Simulation summary

Task: estimate the PBE result for LiSbTi2S6 [R3] (+1.5% uniaxial strain along [0001]).
Answer: energy relative to the unstrained cell 0.708 meV/atom and uniaxial stress, positive in tension 0.746 GPa

Task: estimate the PBEsol result for Mg2Zn3O5 [R3m] (-2.25% biaxial strain in the (11-20) plane, other dimensions held).
Answer: hole mass (harmonic mean over directions) 0.777 m_e, energy relative to the unstrained cell 12.51 meV/atom and mean in-plane stress, positive in tension -7.487 GPa

Task: estimate the PBEsol result for PbSO4 (lead sulfate) [Pmn21] (remark: doubtful).
Answer: hole mass (harmonic mean over directions) 0.722 m_e

Task: estimate the PET-OMAD-S (machine-learned potential) result for In2AlSbAs2 [P3m1].
Answer: elastic constant C44 22.15 GPa

Q: What does PBEsol give for SrHf7 [Pmm2] (+2.25% biaxial strain in the (001) plane)?
A: The lattice constant a is 3.262 Å, the lattice constant b is 10.48 Å, the lattice constant c is 5.571 Å, the density is 11.65 g/cm³, the mean distance to the nearest neighbour is 3.118 Å and the shortest distance from Hf to its first shell of neighbours is 3.053 Å.

Q: What does rVV10 give for MoWTe4 [P-6m2]?
A: The shear modulus (Hill average) is 27.80 GPa, the Young's modulus (Hill average) is 67.86 GPa, the elastic constant C11 is 117.4 GPa, the elastic constant C12 is 28.57 GPa and the elastic constant C13 is 14.23 GPa.

Q: What does PBEsol give for MnAu [Pm-3m] (remark: not the ground state)?
A: The volume is 16 Å³ per atom.

Q: What does PBEsol give for La2Ru6InSi3 [Pmm2] (+3% uniaxial strain along [001])?
A: The mean transverse strain is -0.999 %.

Q: What does rVV10 give for Ge2SeTe [Cm]?
A: The calculated smallest direct gap is 0.598 eV.

Task: estimate the LDA result for PdAu2Al2Sb [P-4m2] (on the lattice of PdAu2In2Sb).
Answer: density of states within about 0.2 eV of the Fermi level 0.366 states/eV per atom

Q: What does PW91 give for ScGaN2 [P3m1] (remark: doubtful: it includes the strain energy of another functional's geometry)?
A: The energy relative to the P-3m1 order is 2.718 meV/atom.

Task: estimate the PBEsol result for GeC (germanium carbide) [P3m1].
Answer: electron effective mass 0.42 electron masses

Task: estimate the LDA result for Sr2HfTiO6 [C2/m].
Answer: lowest optical phonon at the zone centre (negative if imaginary) 52.90 cm⁻¹

Task: estimate the r2SCAN result for Nb3VCN3 [Pmm2] (-1% uniaxial strain along [010]).
Answer: density of states within about 0.2 eV of the Fermi level 0.521 states/eV per atom

Q: What does PBE give for Mn3NiAs8 [P2/m]?
A: The formation energy is -0.2 eV per atom.

Task: estimate the PBEsol result for In2AlGaO6 [Cm] (+4.5% biaxial strain in the (100) plane).
Answer: lattice constant a 11.96 Å, lattice constant b 3.311 Å, lattice constant c 6.242 Å, density 5.791 g/cm³, mean distance to the nearest neighbour 1.929 Å and shortest distance from Ga to its first shell of neighbours 1.908 Å

Q: What does PBE give for K8SeO3 [Pm-3m]?
A: The electron effective mass is 0.37 electron masses.

Q: What does PBEsol give for In3GaAs2Sb2 [Cm] (+2.4% biaxial strain in the (010) plane)?
A: The energy relative to the unstrained cell is 9.876 meV/atom and the mean in-plane stress, positive in tension is 2.321 GPa.

Task: estimate the SCAN result for CsSnCl2Br perovskite [P4/mmm] (+3% biaxial strain in the (001) plane, other dimensions held) (remark: doubtful).
Answer: energy relative to the unstrained cell 11.81 meV/atom

Q: What does PBE0 give for WMoSe4 [Pmmn]?
A: The calculated smallest direct gap is 2.325 eV.
Experimentally, WMoSe4 (alloy, P63/mmc) has a smallest direct gap of 1.56 eV (optical absorption at room temperature).

Q: What does PBE give for Ni2AgSn [Fm-3m]?
A: The volume is 15 Å³ per atom.

Q: What does MACE-MPA-0 (machine-learned potential) give for HfSi3C2Ge2 [P3m1]?
A: The volume is 15 Å³ per atom.

Q: What does PET-MAD-S 1.6 (machine-learned potential) give for Pb2NBr [R-3m] (remark: without LO-TO splitting)?
A: The highest zone-center phonon is 356 cm⁻¹.

Task: estimate the PET-MAD-S 1.6 (machine-learned potential) result for Li3In [I4/mmm].
Answer: volume 18 Å³ per atom